## double perovskite calcium orthotellurate
HSE06 results
calculated electronic band gap: 5.45 eV

## barium triselenide (space group P-421m)
HSE06 results
calculated electronic band gap: 1.90 eV
expt.: band gap 1.6 eV (powder, optical absorption edge)

## wurtzite zinc telluride (space group P63mc)
DD-RSH-CAM with spin-orbit coupling results
calculated electronic band gap: 2.37 eV
expt.: ZnTe (P63mc): band gap 2.3 eV (nanostructure, micro-photoluminescence of single nanowires at room temperature)

## C6N4S2Cl2 (space group P21/c)
r2SCAN+rVV10 results
calculated electronic band gap: 2.52 eV

## W4CuLa2LiO16 (space group P1)
HSE06 results
calculated electronic band gap: 2.90 eV

## BiAu (space group Pmma)
r2SCAN+rVV10 results
calculated electronic band gap: 0.00 eV

## calcium lanthanum sulfide (space group I-42d)
HSE06 results
calculated electronic band gap: 3.05 eV
expt.: CaLa2S4 (Th3P4 type, I-43d): band gap 2.7 eV (powder)

## C3H4O2N2 (space group C2/c)
DD-RSH-CAM results
calculated electronic band gap: 8.07 eV

## rock-salt BaO (space group Fm-3m)
HSEsol results
calculated electronic band gap: 3.08 eV
expt.: band gap 3.9 eV

## CdBeSi2P4 (space group I-4)
DD-RSH-CAM with spin-orbit coupling results
calculated electronic band gap: 2.04 eV

## α-beryllium sulfate
HSE06 results
calculated electronic band gap: 9.22 eV

## Pt2La2O7 (space group Fd-3m)
r2SCAN results
calculated electronic band gap: 1.25 eV

## CdPb2TeO6 (space group C2/c)
HSE06 results
calculated electronic band gap: 3.25 eV

## CdMgSeS (space group Pca21)
r2SCAN results
calculated electronic band gap: 2.36 eV

## B2AsP (space group I-42d)
HSE06 results
calculated electronic band gap: 1.85 eV

## rhombohedral AlBiO3 (space group R3c)
DD-RSH-CAM with spin-orbit coupling results
calculated electronic band gap: 4.32 eV